DFT results

BaGa4Se7 (Pc) | B3LYP | formation energy from the elements -1.03 eV per atom
KAg2SbS3 (#2) | r2SCAN+D4 | formation energy from the elements -0.54 eV per atom
rock-salt ZrC (Fm-3m) | r²SCAN | formation energy from the elements -1.00 eV per atom; vs expt.: formation enthalpy -181.7 kJ/mol (B1, 298 K)
orthorhombic silicon disulfide (#72) | OFR2 | formation energy from the elements -0.66 eV per atom; vs expt.: formation enthalpy -250.6 kJ/mol, or -0.8658 eV/atom (298 K)
L12 ZrRh3 | RPBE | formation energy from the elements -0.68 eV per atom
Li2Pd3B (#212) | SCAN | formation energy from the elements -0.48 eV per atom
NdPO4 (P21/c) | r²SCAN | formation energy from the elements -3.27 eV per atom; vs expt.: formation enthalpy -1965 kJ/mol (monazite, powder, 298.15 K, high temperature drop solution calorimetry)
CaGeO3 perovskite (Pnma) | BEEF-vdW | formation energy from the elements -2.22 eV per atom; vs expt.: CaGeO3 (triclinic, P-1): formation enthalpy -1285.3 kJ/mol (298 K)
alpha-sodium aluminum fluoride | revPBE+D3 | formation energy from the elements -3.12 eV per atom; vs expt.: formation enthalpy -3309.5 kJ/mol (cryolite, 298 K)
Cs2HfF6 (cesium hexafluorohafnate) (#164) | vdW-DF2 | formation energy from the elements -3.74 eV per atom
D022 niobium trialuminide | BEEF-vdW | formation energy from the elements -0.44 eV per atom
Ni2TiIn (Fm-3m) | rVV10 | formation energy from the elements -0.32 eV per atom; vs expt.: formation enthalpy -114 kJ/mol, or -0.2954 eV/atom (298 K, direct reaction calorimetry)
rock-salt BaSe (Fm-3m) | revPBE+D3 | formation energy from the elements -2.10 eV per atom; vs expt.: formation enthalpy -364 kJ/mol (cubic)
perovskite NGO | SCAN | formation energy from the elements -2.93 eV per atom
GaBr3 (gallium(III) bromide) (#14) | PET-MAD (a learned potential that was trained on r2SCAN), at its own relaxed structure and not DFT's | formation energy from the elements -0.94 eV per atom; vs expt.: GaBr3 (phase not stated): formation enthalpy -92.4 kcal/mol (298 K)
beta-selenium tetrachloride | MACE-MPA-0 (a learned potential that was trained on PBE), at its own relaxed structure and not DFT's | formation energy from the elements -0.35 eV per atom; vs expt.: formation enthalpy -183.3 kJ/mol (298 K)
Heusler Co2TiAl (Fm-3m) | B3LYP | formation energy from the elements -0.65 eV per atom; vs expt.: formation enthalpy -220 kJ/mol (powder, 298 K, high-temperature direct synthesis calorimetry)
α-TiAu | MACE-MPA-0 (a learned potential that was trained on PBE), at its own relaxed structure and not DFT's | formation energy from the elements -0.43 eV per atom
cesium silver bismuth chloride double perovskite (#225) | r2SCAN0 | formation energy from the elements -1.60 eV per atom
K2AgIn3Se6 (#15) | RPBE | formation energy from the elements -0.74 eV per atom
Pd2HfIn (Fm-3m) | HSE06+D3 | formation energy from the elements -0.89 eV per atom
KEuSiS4 (#4) | PBE0 | formation energy from the elements -1.39 eV per atom
ZnSeO3 (zinc selenite) (#61) | revTPSS | formation energy from the elements -1.03 eV per atom; vs expt.: ZnSeO3 (α): formation enthalpy -636.8 kJ/mol (single crystal, 298.15 K, solution calorimetry)
BeI2 (I41/acd) | LAK | formation energy from the elements -0.58 eV per atom; vs expt.: BeI2 (phase not stated): formation enthalpy -189 kJ/mol (298 K)
CoP3 (cobalt triphosphide) (#204) | r2SCAN+D4 | formation energy from the elements -0.54 eV per atom; vs expt.: formation enthalpy -65 kcal/mol (298 K)
jacobsite (Mn ferrite) | B3LYP | formation energy from the elements -1.91 eV per atom; vs expt.: formation enthalpy -1226 kJ/mol (cubic, 298 K)
CaZn2P2 (#164) | SCAN | formation energy from the elements -0.81 eV per atom
Bi3O4Cl (C2/c) | MS2 | formation energy from the elements -1.24 eV per atom
CsLaP4O12 (#4) | GGA-PBEsol | formation energy from the elements -2.55 eV per atom
TmAu2 (#139) | optB86b-vdW | formation energy from the elements -0.93 eV per atom
CsYHgSe3 (#63) | HSE06 | formation energy from the elements -1.42 eV per atom
M'-yttrium tantalate | r²SCAN | formation energy from the elements -3.56 eV per atom; vs expt.: formation enthalpy -2067 kJ/mol (M' monoclinic, powder, 298 K, oxide melt solution calorimetry with literature oxide enthalpies)